Calculated properties

We ran r2SCAN+rVV10 on cubic HgPtTe (F-43m) and found that its elastic shear modulus is 8 GPa and its elastic modulus (E) is 23 GPa.

We ran r²SCAN on phenakite-type Be2GeO4 and found that its elastic shear modulus is 88 GPa and its elastic modulus (E) is 225 GPa.

When Cu2MgO4 (Pbcm) is calculated with r²SCAN, the elastic shear modulus is 54 GPa and the elastic modulus (E) is 140 GPa.

We ran r2SCAN+U+rVV10 on orthorhombic V3(O2)F13 (Pnma) and found that its elastic shear modulus is 10 GPa and its elastic modulus (E) is 25 GPa.

When scheelite-type RbOsO4 is calculated with r²SCAN, the elastic shear modulus is 9 GPa and the elastic modulus (E) is 25 GPa.

We ran r²SCAN on tetragonal Os2Al3 (I4/mmm) and found that its elastic shear modulus is 131 GPa and its elastic modulus (E) is 328 GPa.

We ran r2SCAN+rVV10 on cubic Ba2CdTaO6 (Fm-3m) and found that its elastic shear modulus is 62 GPa and its elastic modulus (E) is 162 GPa.

When orthorhombic KNaMg2H2F4 (Cmmm) is calculated with r2SCAN+rVV10, the elastic shear modulus is 43 GPa and the elastic modulus (E) is 103 GPa.

When rhombohedral Li4CoGa2 (R-3m) (non-spin-polarized) is calculated with r²SCAN, the elastic shear modulus is 30.4 GPa and the elastic modulus (E) is 73.3 GPa.

When rhombohedral WBSe3 (R-3m) is calculated with r2SCAN+rVV10, the elastic shear modulus is 39 GPa and the elastic modulus (E) is 94 GPa.

We ran r²SCAN on orthorhombic CsRbPbSnBi2 (P212121) and found that its elastic shear modulus is 4 GPa and its elastic modulus (E) is 11 GPa.

When monoclinic ordered Sc0.125Ga0.875N (Cm) is calculated with r²SCAN, the elastic shear modulus is 95 GPa and the elastic modulus (E) is 244 GPa.

When triclinic Mo3O8F2 (P1) is calculated with r²SCAN, the elastic shear modulus is 35 GPa and the elastic modulus (E) is 81 GPa.

When monoclinic K4CuIn5Se10 (Cc) is calculated with r²SCAN, the elastic shear modulus is 12 GPa and the elastic modulus (E) is 30 GPa.

When monoclinic LiAsSe2 (Cc) is calculated with r2SCAN+rVV10, the elastic shear modulus is 18 GPa and the elastic modulus (E) is 43 GPa.

We ran r²SCAN on hexagonal AlSb (P63mc) and found that its elastic shear modulus is 32 GPa and its elastic modulus (E) is 81 GPa. When AlSb (F-43m) is measured, the shear modulus is 31.9 GPa and the Young's modulus is 83 GPa (polycrystal, 298 K).

When Li3Pd2CuH9 (R-3m) is calculated with r²SCAN, the elastic shear modulus is 18 GPa and the elastic modulus (E) is 49 GPa.

We ran r²SCAN on orthorhombic Cu3TeSe2 (Imm2) and found that its elastic shear modulus is 10 GPa and its elastic modulus (E) is 30 GPa.

We ran r²SCAN on hexagonal Zn7O6S (P63) and found that its elastic shear modulus is 41 GPa and its elastic modulus (E) is 112 GPa.

When tetragonal CoRuSi2 (P4/mmm) is calculated with r²SCAN, the elastic shear modulus is 99 GPa and the elastic modulus (E) is 262 GPa.

When trigonal GaSnAsO6 (P312) is calculated with r²SCAN, the elastic shear modulus is 120 GPa and the elastic modulus (E) is 306 GPa.

When tetragonal Ba3TiO5 (P4/ncc) is calculated with r2SCAN+U, the elastic shear modulus is 35 GPa and the elastic modulus (E) is 88 GPa.

We ran r2SCAN+rVV10 on hexagonal TlBi2 (P6/mmm) and found that its elastic shear modulus is 12 GPa and its elastic modulus (E) is 33 GPa.

When rhombohedral MoSi2CN3 (R3m) is calculated with r²SCAN, the elastic shear modulus is 62 GPa and the elastic modulus (E) is 154 GPa.